First-principles data

r²SCAN gives Ru$_5$ZnAl$_6$ (space group Immm) (remark: metallic, and in good metals electrons carry most of the heat) a Pugh ratio (K/G) of 1.75, a longitudinal acoustic velocity of 6.78 km s⁻¹, a speed of sound (transverse waves) of 3.86 km s⁻¹, a Debye-averaged speed of sound of 4.29 km s⁻¹, a Debye temperature (Θ$_D$) of 538 K and a theoretical minimum κ$_L$ of 1.4 W m-1 K-1.
r²SCAN predicts that Co$_2$Ni$_3$ (space group R$\bar{3}$m) (remark: metallic, and in good metals electrons carry most of the heat) has a Pugh ratio (K/G) of 2.15, a longitudinal acoustic velocity of 6.25 km s⁻¹, a speed of sound (transverse waves) of 3.35 km s⁻¹, a Debye-averaged speed of sound of 3.74 km s⁻¹, a Debye temperature (Θ$_D$) of 508 K and a theoretical minimum κ$_L$ of 1.5 W m-1 K-1.
r²SCAN gives PbFCl-type PrOCl (space group P4/nmm) a Pugh ratio (K/G) of 2.12, a longitudinal acoustic velocity of 4.91 km s⁻¹, a speed of sound (transverse waves) of 2.64 km s⁻¹, a Debye-averaged speed of sound of 2.95 km s⁻¹, a Debye temperature (Θ$_D$) of 328 K and a theoretical minimum κ$_L$ of 0.79 W m-1 K-1.
r²SCAN+rVV10 gives La$_8$PTe$_4$S$_3$ (space group R$\bar{3}$m) (remark: metallic, and in good metals electrons carry most of the heat) a Pugh ratio (K/G) of 1.84, a longitudinal acoustic velocity of 4.44 km s⁻¹, a speed of sound (transverse waves) of 2.49 km s⁻¹, a Debye-averaged speed of sound of 2.77 km s⁻¹, a Debye temperature (Θ$_D$) of 267 K and a theoretical minimum κ$_L$ of 0.55 W m-1 K-1.
r²SCAN gives LaRh5Ge2 (space group Immm) (remark: metallic, and in good metals electrons carry most of the heat) a Pugh ratio (K/G) of 2.97, a longitudinal acoustic velocity of 5.00 km s⁻¹, a speed of sound (transverse waves) of 2.41 km s⁻¹, a Debye-averaged speed of sound of 2.71 km s⁻¹, a Debye temperature (Θ$_D$) of 315 K and a theoretical minimum κ$_L$ of 0.83 W m-1 K-1.
r²SCAN predicts that CaY2IrO6 (space group P21/c) has a Pugh ratio (K/G) of 3.34, a longitudinal acoustic velocity of 5.58 km s⁻¹, a speed of sound (transverse waves) of 2.58 km s⁻¹, a Debye-averaged speed of sound of 2.91 km s⁻¹, a Debye temperature (Θ$_D$) of 372 K and a theoretical minimum κ$_L$ of 1.1 W m-1 K-1.
r²SCAN gives MgPtZn (space group Cmcm) (remark: metallic, and in good metals electrons carry most of the heat) a Pugh ratio (K/G) of 2.55, a longitudinal acoustic velocity of 4.04 km s⁻¹, a speed of sound (transverse waves) of 2.05 km s⁻¹, a Debye-averaged speed of sound of 2.30 km s⁻¹, a Debye temperature (Θ$_D$) of 268 K and a theoretical minimum κ$_L$ of 0.70 W m-1 K-1.
r²SCAN predicts that Cr3NbS8 (space group R-3m) (remark: metallic, and in good metals electrons carry most of the heat) has a Pugh ratio (K/G) of 2.04, a longitudinal acoustic velocity of 4.77 km s⁻¹, a speed of sound (transverse waves) of 2.60 km s⁻¹, a Debye-averaged speed of sound of 2.90 km s⁻¹, a Debye temperature (Θ$_D$) of 324 K and a theoretical minimum κ$_L$ of 0.78 W m-1 K-1.
r²SCAN gives AgCrTeF$_2$ (space group P4/mmm) (remark: metallic, and in good metals electrons carry most of the heat) a Pugh ratio (K/G) of 2.05, a longitudinal acoustic velocity of 4.48 km s⁻¹, a speed of sound (transverse waves) of 2.44 km s⁻¹, a Debye-averaged speed of sound of 2.72 km s⁻¹, a Debye temperature (Θ$_D$) of 309 K and a theoretical minimum κ$_L$ of 0.76 W m-1 K-1.
r²SCAN gives SrAlGe (space group P63/mmc) (remark: metallic, and in good metals electrons carry most of the heat) a Pugh ratio (K/G) of 1.30, a longitudinal acoustic velocity of 4.98 km s⁻¹, a speed of sound (transverse waves) of 3.07 km s⁻¹, a Debye-averaged speed of sound of 3.38 km s⁻¹, a Debye temperature (Θ$_D$) of 342 K and a theoretical minimum κ$_L$ of 0.71 W m-1 K-1. Experimentally, SrAlGe (P-6m2) has a Debye temperature of 215 K (polycrystal, calorimetric, T^3 term of normal-state low-temperature heat capacity).
r²SCAN predicts that LaIr$_3$Al$_2$ (space group P6/mmm) (remark: metallic, and in good metals electrons carry most of the heat) has a Pugh ratio (K/G) of 1.97, a longitudinal acoustic velocity of 4.96 km s⁻¹, a speed of sound (transverse waves) of 2.73 km s⁻¹, a Debye-averaged speed of sound of 3.04 km s⁻¹, a Debye temperature (Θ$_D$) of 348 K and a theoretical minimum κ$_L$ of 0.86 W m-1 K-1.
r²SCAN gives Na$_2$Mn$_2$S$_3$ (space group C2/c) a Pugh ratio (K/G) of 2.07, a longitudinal acoustic velocity of 4.78 km s⁻¹, a speed of sound (transverse waves) of 2.59 km s⁻¹, a Debye-averaged speed of sound of 2.89 km s⁻¹, a Debye temperature (Θ$_D$) of 311 K and a theoretical minimum κ$_L$ of 0.73 W m-1 K-1.
r²SCAN gives TiCo$_3$Al$_2$ (space group Cmmm) (remark: metallic, and in good metals electrons carry most of the heat) a Pugh ratio (K/G) of 1.46, a longitudinal acoustic velocity of 7.19 km s⁻¹, a speed of sound (transverse waves) of 4.31 km s⁻¹, a Debye-averaged speed of sound of 4.77 km s⁻¹, a Debye temperature (Θ$_D$) of 619 K and a theoretical minimum κ$_L$ of 1.7 W m-1 K-1.
r²SCAN predicts that Hf2MnFe3 (space group R-3m) (remark: metallic, and in good metals electrons carry most of the heat) has a Pugh ratio (K/G) of 1.63, a longitudinal acoustic velocity of 4.97 km s⁻¹, a speed of sound (transverse waves) of 2.89 km s⁻¹, a Debye-averaged speed of sound of 3.20 km s⁻¹, a Debye temperature (Θ$_D$) of 390 K and a theoretical minimum κ$_L$ of 1.0 W m-1 K-1.
r²SCAN gives Zr$_8$Bi$_2$S (space group C2/m) (remark: metallic, and in good metals electrons carry most of the heat) a Pugh ratio (K/G) of 2.16, a longitudinal acoustic velocity of 4.68 km s⁻¹, a speed of sound (transverse waves) of 2.50 km s⁻¹, a Debye-averaged speed of sound of 2.79 km s⁻¹, a Debye temperature (Θ$_D$) of 293 K and a theoretical minimum κ$_L$ of 0.67 W m-1 K-1.
r²SCAN+rVV10 predicts that Te$_2$Se (space group P6$_3$mc) has a Pugh ratio (K/G) of 1.99, a longitudinal acoustic velocity of 2.78 km s⁻¹, a speed of sound (transverse waves) of 1.53 km s⁻¹, a Debye-averaged speed of sound of 1.70 km s⁻¹, a Debye temperature (Θ$_D$) of 162 K and a theoretical minimum κ$_L$ of 0.33 W m-1 K-1.
r²SCAN+rVV10 gives CH$_5$PO$_3$N$_2$ (space group P$\bar{1}$) a Pugh ratio (K/G) of 1.77, a longitudinal acoustic velocity of 4.79 km s⁻¹, a speed of sound (transverse waves) of 2.72 km s⁻¹, a Debye-averaged speed of sound of 3.02 km s⁻¹, a Debye temperature (Θ$_D$) of 439 K and a theoretical minimum κ$_L$ of 1.4 W m-1 K-1.
r²SCAN predicts that CuRh2CaB (space group P4/mmm) (remark: metallic, and in good metals electrons carry most of the heat) has a Pugh ratio (K/G) of 2.45, a longitudinal acoustic velocity of 5.54 km s⁻¹, a speed of sound (transverse waves) of 2.85 km s⁻¹, a Debye-averaged speed of sound of 3.19 km s⁻¹, a Debye temperature (Θ$_D$) of 392 K and a theoretical minimum κ$_L$ of 1.1 W m-1 K-1.
r²SCAN+rVV10 gives Ca$_2$LaCuSe$_4$ (space group Cmcm) a Pugh ratio (K/G) of 1.88, a longitudinal acoustic velocity of 4.54 km s⁻¹, a speed of sound (transverse waves) of 2.53 km s⁻¹, a Debye-averaged speed of sound of 2.82 km s⁻¹, a Debye temperature (Θ$_D$) of 289 K and a theoretical minimum κ$_L$ of 0.63 W m-1 K-1.
r²SCAN predicts that Zr3ZnAl (space group Cmcm) (remark: metallic, and in good metals electrons carry most of the heat) has a Pugh ratio (K/G) of 2.97, a longitudinal acoustic velocity of 5.07 km s⁻¹, a speed of sound (transverse waves) of 2.44 km s⁻¹, a Debye-averaged speed of sound of 2.74 km s⁻¹, a Debye temperature (Θ$_D$) of 301 K and a theoretical minimum κ$_L$ of 0.75 W m-1 K-1.
r²SCAN gives SrLaZnRuO$_6$ (space group Pc) a Pugh ratio (K/G) of 2.53, a longitudinal acoustic velocity of 6.03 km s⁻¹, a speed of sound (transverse waves) of 3.07 km s⁻¹, a Debye-averaged speed of sound of 3.44 km s⁻¹, a Debye temperature (Θ$_D$) of 443 K and a theoretical minimum κ$_L$ of 1.3 W m-1 K-1.
r²SCAN+rVV10 predicts that Ga3AsSe3 (space group Cm) has a Pugh ratio (K/G) of 1.61, a longitudinal acoustic velocity of 4.08 km s⁻¹, a speed of sound (transverse waves) of 2.38 km s⁻¹, a Debye-averaged speed of sound of 2.64 km s⁻¹, a Debye temperature (Θ$_D$) of 272 K and a theoretical minimum κ$_L$ of 0.59 W m-1 K-1.
r²SCAN+rVV10 gives K2NaInP2 (space group Ibam) a Pugh ratio (K/G) of 1.73, a longitudinal acoustic velocity of 4.17 km s⁻¹, a speed of sound (transverse waves) of 2.38 km s⁻¹, a Debye-averaged speed of sound of 2.65 km s⁻¹, a Debye temperature (Θ$_D$) of 263 K and a theoretical minimum κ$_L$ of 0.55 W m-1 K-1.
r²SCAN gives Y$_6$C$_2$SeS$_3$ (space group C2/m) (remark: metallic, and in good metals electrons carry most of the heat) a Pugh ratio (K/G) of 1.44, a longitudinal acoustic velocity of 6.18 km s⁻¹, a speed of sound (transverse waves) of 3.71 km s⁻¹, a Debye-averaged speed of sound of 4.11 km s⁻¹, a Debye temperature (Θ$_D$) of 449 K and a theoretical minimum κ$_L$ of 1.0 W m-1 K-1.